{"formula": "Na2Ca2PAs", "sg": "P4mm", "xc": "LDA", "remark": "doubtful", "me* [m0]": 0.23}
{"formula": "VRuPtAu", "sg": "Pmmm, No. 47", "case": "(100) plane strained biaxially by +3%", "xc": "SOGGA", "magnetic moment per atom [Bohr magnetons per atom]": 0.10}
{"formula": "BaBiAsO6", "sg": "P312", "xc": "r²SCAN", "lowest zone-center optical phonon frequency (negative if imaginary) [1/cm]": 90.53, "mean clamped-ion dielectric constant": 3.812, "zero-frequency electronic refractive index (directional average)": 1.952, "double refraction (ne − no)": -0.281}
{"formula": "tungsten trioxide", "sg": "Pbcm, No. 57", "lab value": "WO3 (P21/c): volume 13.22 Å³/atom (diffraction)", "xc": "HSE", "mean atomic volume [A^3/atom]": 13.9}